ordered LiMg₀.₅Cd₀.₅N (R3m, #160) by hybrid DFT (HSE06) -> calculated band gap 1.36 eV
Y₂H₂O₂SeS (Pm, #6) by DFT-PBEsol -> static dielectric constant 10.9
Hf₄RhPd (P4/mmm, #123) by hybrid DFT (HSE06) -> DOS near EF (about ±0.2 eV) 0.560 states/eV per atom
SrInCuS₃ (Cmcm, #63) by DFT (LDA) (remark: without LO-TO splitting) -> highest optical phonon frequency at Γ 290 cm^-1
YMgLaAg (F4̄3m, #216) by DFT-PBEsol -> V/N 26.5 Å³ per atom
Hf2GaBi3 (P-4m2) by MS-B86bl -> DOS near EF (about ±0.2 eV) 0.453 states/eV per atom
KCu₂SbSe₄ (I4̄2m, #121) by BEEF-vdW -> DOS near EF (about ±0.2 eV) 0.123 states/eV per atom
Sr2MgSe3 (Immm) by WC -> optical absorption threshold at 10 per micron 3.080 eV, reflectivity R(λ = 589 nm) 23.63 %, real part of the complex refractive index at 589 nm 2.891, extinction coefficient at 589 nm 0.044, real part of the complex refractive index at 193 nm 1.934, extinction coefficient at 193 nm 1.929
SrPb3S4 (R-3m), +1% uniaxial strain along [1-100], other dimensions held by DFT-PBEsol -> calculated smallest valence-to-conduction band gap at the same k-point 0.780 eV
CaMg₂Bi₂ (P3̄m1, #164), at a pressure of 1 GPa by DFT-PBEsol -> V/N 28.8 Å³ per atom [lab value: CaMg2Bi2 (P-3m1) at ambient pressure: volume 29.57 Å³/atom (173 K, diffraction)]
Zr₃Ir₂RhAl₃ (P6̄2m, #189) by DFT (LDA) (remark: doubtful: it includes the strain energy of another functional's geometry) -> formation enthalpy -0.91 eV per atom
La₂OTeS (Ima2, #46) by DFT-PBEsol -> effective mass of electrons 0.40 m0